Formula; Space group; System; Method; Remark; Result; experiment
ZrSi5N8; I-4; +1.5% biaxial strain in the (001) plane; DFT-r2SCAN; doubtful; hole mass (harmonic mean over directions) 2.250 m_e; -
Fe₆PdNi; P4/mmm; -; DFT-PBEsol; -; energy of formation 0.1 eV/atom; -
HfMo5CN5; P3m1; -4.5% biaxial strain in the (11-20) plane; DFT-r2SCAN; -; calculated band gap 0.0 eV; -
TiMoS₄; P2/m; +3% biaxial strain in the (001) plane; PBE+D3(BJ); -; "lattice constant a 5.771 Å; lattice constant b 3.338 Å; lattice constant c 6.117 Å; density 4.038 g/cm³; mean distance to the nearest neighbour 2.425 Å; shortest distance from Ti to its first shell of neighbours 2.420 Å"; -
Li₂CdPb; Fm-3m; on the lattice of Li2MgPb; MACE-MPA-0 (machine-learned potential); without LO-TO splitting; top optical phonon 266 cm-1; -
VIrSi; P-62m; -; PET-OMat-S (machine-learned potential); -; energy of formation -0.6 eV/atom; -
CsHgF₃; Pm-3m; on the lattice of CsPbF3; WC; -; calculated band gap 0.5 eV; -
rock salt LaN; Fm-3m; -; DFT-PBE; -; energy of formation -1.3 eV/atom; formation enthalpy = -301.5 kJ/mol (298 K)
gray tin (Sn); -; -; DFT-PBEsol; -; volume 35 Å³/atom; volume = 34.19 Å³/atom (diffraction)
NaYZr₂O₆; Amm2; at 1.5 GPa; DFT-PBE; -; hole mass (harmonic mean over directions) 1.740 m_e; -
Ni₄GeSi₃; R3; -1% biaxial strain in the (11-20) plane; DFT-PBEsol; -; "density of states within about 0.2 eV of the Fermi level 0.334 states/eV per atom; energy relative to the unstrained cell 1.915 meV/atom; mean in-plane stress, positive in tension -2.625 GPa"; -
Ga₃AlN₃As; P3m1; -; DFT-PBE; doubtful: it includes the strain energy of another functional's geometry; energy of formation -0.5 eV/atom; -
BiSbTe₃; -; two-dimensional crystal, +1.6% biaxial strain in its plane; DFT-PBEsol; without LO-TO splitting; top optical phonon 163 cm-1; -
SnZrN₂; Ima2; -; DFT-PBEsol; -; volume 17 Å³/atom; -
PbCdSe₂; R-3m; at 1 GPa; DFT-PBEsol; -; volume 25 Å³/atom; -
Pb₂ZrTiO₆; Pmm2; -; DFT-HSE06; -; calculated smallest direct gap 3.700 eV; -